trigonal HfSiC2 in P3m1 (P = 4 GPa) was studied in HSE06@PBE, where its calculated smallest direct gap equals 2.088 eV.

WZ indium phosphide was studied in HSE06, where its calculated smallest direct gap equals 1.529 eV. In the lab, InP (P63mc) shows a band gap of 1.42 eV (nanostructure, 300 K, photoluminescence).

tetragonal cadmium diarsenide in I4122 (P = 0.5 GPa) was studied in PBE (remark: doubtful: the gap is so narrow that the bands may be crossed or inverted), where its calculated smallest direct gap equals 0.834 eV.

tetragonal KLiTe in P4/nmm (P = 1 GPa) was studied in r²SCANh, where its calculated smallest direct gap equals 3.917 eV.

B1 calcium selenide ([001] axis strained uniaxially by +0.75%) was studied in GW (G₀W₀@PBE), where its calculated smallest direct gap equals 4.632 eV. Experiment gives unstrained CaSe (Fm-3m) a smallest direct gap of 4.9 eV (at an unstated temperature).

Within GLLB-SC, rock-salt barium selenide in Fm-3m ([111] axis strained uniaxially by -1%) is found to have a calculated smallest direct gap of 4.056 eV. In the lab, unstrained BaSe (NaCl structure, Fm-3m) shows a smallest direct gap of 3.66 eV (2 K, at X).

Within PBEsol, zinc-blende ZnS in F-43m ((001) biaxial strain, ε_∥ = +3%, ε_⊥ = 0) is found to have a calculated smallest direct gap of 1.767 eV. Measurements on unstrained ZnS (F-43m) find a band gap of 3.7 eV (295 K, optical transmission).

tetragonal GaBAs2 in P-4m2 was studied in GW (G₀W₀@PBE), where its calculated smallest direct gap equals 1.232 eV.